{"compound": "LiAlO2", "space_group": "P4/mmm", "method": "GW (G0W0 from PBE)", "calculated VBM–CBM gap [eV]": 6.62}
{"compound": "orthorhombic Ba-Sr-Bi compound BaSrBi", "space_group": "#44", "system": "(010) face, 10.4 Å thick film", "method": "GGA-PBEsol", "work function [eV]": 2.38}
{"compound": "CoAl", "space_group": "P4/mmm", "system": "under -2% of biaxial strain in the (001) plane", "method": "GGA-PBE", "cell parameter a [Å]": 2.794, "lattice constant c [Å]": 2.909}
{"compound": "Li4NF", "space_group": "I41/a", "system": "(001) surface, 4.9 Å film", "method": "GGA-PBEsol", "specific surface energy [J/m²]": 0.76}
{"compound": "monoclinic Al4As3F3", "space_group": "#8", "system": "(010) face, 4.0 Å thick film", "method": "PET-MAD-S 1.6 (machine-learned potential)", "specific surface energy [J/m²]": 0.47}
{"compound": "rhombohedral LiGaS2 (lithium gallium sulfide)", "space_group": "#160", "method": "HSE06@PBE", "calculated VBM–CBM gap [eV]": 2.08, "experiment": "LiGaS2 (Pna21): optical gap = 4.02 eV (at 80 K, from a Tauc plot of absorption, on a single crystal)"}
{"compound": "ScCuSi", "system": "(10-10) film, about 11 Å thick (on the ordered crystal's own axes), with Mg for the outermost Sc", "method": "GGA-PBE", "calculated VBM–CBM gap [eV]": 0.00}
{"compound": "Mg4SSe2Te", "space_group": "Cm", "system": "neutral S-on-Te antisite, 32-atom cell", "method": "DFT-LDA", "calculated maximum bandgap in the neighbourhood of the Fermi energy [eV]": 1.919, "calculated electronic gap between occupied and empty levels [eV]": 1.919}
{"compound": "orthorhombic chromium tantalum telluride (CrTaTe4)", "space_group": "#31", "system": "two-dimensional (2D) nanosheet, 1 layer thick", "method": "r²SCAN+rVV10", "electronic DOS in a window of about ±0.2 eV centered on the Fermi energy [states/eV per atom]": 0.182, "spin polarization around the Fermi energy [%]": -39.65, "max. atomic spin moment m_s [μB]": 3.085}
{"compound": "monoclinic Mo2SeTe3", "space_group": "#11", "system": "two-dimensional (2D) nanosheet, 2 ML", "method": "HSEsol", "electron affinity (EA) [eV]": 3.67}
{"compound": "8H-ZnS", "space_group": "P63mc", "system": "Se substituting for S (site 2 of 4), 1 in 24", "method": "GGA-PBE", "cell parameter a [Å]": 3.854, "lattice constant c [Å]": 25.20, "mean distance between the dopant and its 4 nearest neighbours [Å]": 2.447, "volume change per atom [%]": 0.651}
{"compound": "A15 trichromium silicide", "system": "neutral missing silicon atom (v_Si), Si-rich limit, 32-atom supercell", "method": "DFT-LDA", "remark": "doubtful: it includes the strain energy of another functional's geometry", "E_form [eV]": 4.42}
{"compound": "hexagonal close-packed magnesium metal", "method": "vdW-DF-C09", "product of resistivity and electron mean free path along the c direction [10⁻¹⁶ Ω m²]": 8.967}
{"compound": "rhombohedral mercury zinc sulfide (HgZnS2)", "space_group": "#160", "method": "RPBE", "calculated maximum bandgap in the neighbourhood of the Fermi energy [eV]": 0.532, "calculated electronic gap between occupied and empty levels [eV]": 0.532}
{"compound": "orthorhombic tantalum tungsten silicide (TaWSi4)", "space_group": "#65", "system": "(100) face, 4.6 Å thick film", "method": "GGA-PBEsol", "electronic DOS in a window of about ±0.2 eV centered on the Fermi energy [states/eV per atom]": 0.830}
{"compound": "rhombohedral PbCdSeTe", "space_group": "#160", "method": "SevenNet-0 (machine-learned potential)", "C44 [GPa]": 18.71, "Hill-averaged Poisson ratio": 0.349, "longitudinal wave velocity of the polycrystalline aggregate [km s⁻¹]": 2.921, "aggregate shear-wave velocity V_S [km s⁻¹]": 1.406, "Debye temperature Θ_D from the average sound velocity [K]": 153.0}